First-principles data

Within rVV10, AuTlBr$_{4}$ (space group C2/m) (-2.25% biaxial strain parallel to (010)) is found to have a V/N of 32.0 Å³/atom.
Within LDA, PdCu4 (space group I4/m) is found to have a V/N of 11.5 Å³/atom. Experimentally, PdCu4 (P42/m) has a volume of 12.44 Å³/atom (diffraction).
Within PBEsol, ScSe$_{2}$ (space group P$\bar{1}$) is found to have a V/N of 23.2 Å³/atom.
Within r²SCAN, MgAg2TiS4 (space group I-42m) is found to have a V/N of 22.7 Å³/atom.
Within HSE06, wolframite-type NiMoO$_{4}$ (space group P2/c) (-1% biaxial strain parallel to (010)) (remark: not the ground state) is found to have a V/N of 10.5 Å³/atom.
Within PBEsol, RbNaLi2S2 (space group P4mm) is found to have a V/N of 21.4 Å³/atom.
Within HSE06, Y$_{2}$CoPtC (space group P4/mmm) is found to have a V/N of 17.4 Å³/atom.
Within vdW-DF2, Ca$_{3}$Sc$_{2}$O$_{6}$ (space group I4/mmm) is found to have a V/N of 14.5 Å³/atom.
Within PBEsol, Be$_{2}$SnGeP$_{4}$ (space group I$\bar{4}$) (-1.5% biaxial strain parallel to (001)) is found to have a V/N of 18.0 Å³/atom.
Within B1WC, Ba$_{2}$Sr$_{2}$AsSbBr$_{2}$ (space group P2/m) is found to have a V/N of 36.9 Å³/atom.
ST12 Si was studied in Tersoff (force field), where its V/N equals 19.1 Å³/atom. Experiment gives Si (Fd-3m) a volume of 20.02 Å³/atom (diffraction).
Within r²SCAN, Cd$_{3}$Zn$_{2}$Se$_{4}$Te (space group Cm) (pressure: 2 GPa) is found to have a V/N of 26.5 Å³/atom.
Within MACE-MPA-0 (machine-learned potential), MgHg$_{3}$S$_{3}$Te (space group Pmn2$_{1}$) is found to have a V/N of 28.5 Å³/atom.
Within LDA, RuRh$_{2}$ (space group P$\bar{3}$m1) is found to have a V/N of 13.2 Å³/atom.
Within r²SCAN, Sn$_{2}$Ge$_{3}$ (space group C2/m) is found to have a V/N of 27.5 Å³/atom.
Bi$_{2}$Sn$_{3}$Sb$_{6}$ (space group R3m) was studied in r²SCAN, where its V/N equals 31.0 Å³/atom.
HfGaSe (space group P4/nmm) was studied in SCAN, where its V/N equals 18.4 Å³/atom.
Sc$_{2}$N (space group P$\bar{3}$m1) was studied in SevenNet-l3i5 (machine-learned potential), where its V/N equals 16.4 Å³/atom.
Y$_{4}$CS$_{3}$ (space group I4/mmm) was studied in HSE06, where its V/N equals 20.0 Å³/atom.
Within PBEsol, Na$_{2}$TiF$_{6}$ (space group P$\bar{3}$1m) is found to have a V/N of 13.0 Å³/atom. As measured, Na2TiF6 (P-3m1) has a volume of 13.93 Å³/atom (diffraction).
InGa$_{2}$AlO$_{6}$ (space group R$\bar{3}$) (pressure: 10 GPa) was studied in MS-B86bl, where its V/N equals 10.2 Å³/atom.
Within r²SCAN+rVV10, Zn$_{2}$TiPbO$_{6}$ (space group R3) is found to have a V/N of 11.1 Å³/atom.
Within mBEEF, Mo$_{2}$N (space group Pmmn) is found to have a V/N of 11.8 Å³/atom. In experiments on Mo2N (I41/amd), the volume is 11.76 Å³/atom (diffraction).
Within PET-OMAD-S (machine-learned potential), ScInN$_{2}$ (space group P4/nmm) is found to have a V/N of 11.9 Å³/atom.